When Na2Cd3Te4 (P-43m) is calculated with HSE06@PBE, the theoretical smallest direct gap is 1.661 eV.

We ran optB88-vdW on MoSSe (P-6m2) and found that its theoretical smallest direct gap is 0.631 eV.

We ran HSE06@PBE on ordered Si0.75Ge0.25O2 (R-3) and found that its theoretical smallest direct gap is 4.700 eV.

When Cs2PNO6 (Pm) (-1% biaxial strain in the (100) plane) is calculated with DFT (PBEsol), the theoretical smallest direct gap is 3.064 eV.

We ran DFT (PBEsol) on BaCaMg4Bi4 (P2/m) and found that its theoretical smallest direct gap is 0.439 eV.

We ran PBE+D3(BJ) on Na4GeCS6 (Cm) and found that its theoretical smallest direct gap is 1.395 eV.

When ordered Ge0.25Sn0.75O2 (C2/m) is calculated with HSE06@PBE, the theoretical smallest direct gap is 2.704 eV.

When wurtzite magnesium telluride (P6_3mc) (external pressure of 3 GPa) is calculated with DFT (PBEsol), the theoretical smallest direct gap is 2.708 eV. Experiment gives MgTe (β, wurtzite, P63mc) at ambient pressure a band gap of 3.49 eV (direct).

We ran HSE06@PBE on wurtzite gallium(III) phosphide (ε_biax = +2% in the (0001) plane) and found that its theoretical smallest direct gap is 1.667 eV. Experiment gives GaP (P63mc) a band gap of 2.19 eV (nanostructure, film, 10 K, photoluminescence excitation).

We ran HSE06@PBE on disodium oxide (P6_3/mmc) and found that its theoretical smallest direct gap is 2.994 eV.

We ran PBE0 on Ga4TeSeS2 (P3m1) (ε_biax = -1% in the (0001) plane) and found that its theoretical smallest direct gap is 1.746 eV.

We ran DFT (PBEsol) on SrBi2O6 (P-31m) (-1.5% uniaxial strain along [0001]) and found that its theoretical smallest direct gap is 1.509 eV.

When LaScO3 (P21/m) is calculated with PW91, the theoretical smallest direct gap is 4.064 eV. Measurements on LaScO3 (Pnma) find a band gap of 6.0 eV (onset of optical conductivity).

We ran DFT (PBE) on NaLi2CuO2 (I4mm) (+3% equibiaxial strain in (001), other strain components zero) and found that its theoretical smallest direct gap is 2.856 eV.

We ran r2SCAN meta-GGA on ordered K0.5Na0.5H (P4/mmm) ([110], [001] shear strain component = +4.5%) and found that its theoretical smallest direct gap is 3.221 eV.

When Al2PAs (P3m1) (+1.2% biaxial strain in the (0001) plane) is calculated with GW (G₀W₀@LDA), the theoretical smallest direct gap is 2.140 eV.

We ran mBJ on Na2CaSnO4 (C2/m) (ε_biax = -1.6% in the (010) plane) (remark: doubtful) and found that its theoretical smallest direct gap is 0.362 eV.

When ordered In0.375Al0.625N (Pm) is calculated with HSE06 hybrid DFT, the theoretical smallest direct gap is 2.828 eV.

When zinc metasilicate (C2/m) (+1% uniaxial strain parallel to [010]) is calculated with PBE0@PBE, the theoretical smallest direct gap is 5.353 eV.

When boron nitride (F-43m) is calculated with GW (G₀W₀@LDA), the theoretical smallest direct gap is 11.04 eV. As measured, BN (hexagonal (h-BN), P63/mmc) has a smallest direct gap of 6.4 eV (film, 300 K, photocurrent spectroscopy).

We ran B3PW91 on rock-salt calcium sulphide ([110], [001] shear strain component = +4.5%) and found that its theoretical smallest direct gap is 5.053 eV. Experiment gives unstrained CaS (Fm-3m) a smallest direct gap of 5.3 eV.

When LaLuAl2O6 (P4/mmm) (at 6 GPa) is calculated with DFT (PBE), the theoretical smallest direct gap is 3.458 eV.

We ran rVV10 on α-cristobalite silicon dioxide (P4_12_12) and found that its theoretical smallest direct gap is 5.266 eV. When SiO2 (P42/mnm) is measured, the optical gap is 8.75 eV (single crystal, 290 K, optical absorption threshold).

We ran r2SCAN meta-GGA on 2H-WSSe (ε_biax = -2% in the (0001) plane) and found that its theoretical smallest direct gap is 2.119 eV. Measurements on WSSe (alloy, P63/mmc) find an optical gap of 1.77 eV (1 layer, micro-photoluminescence peak).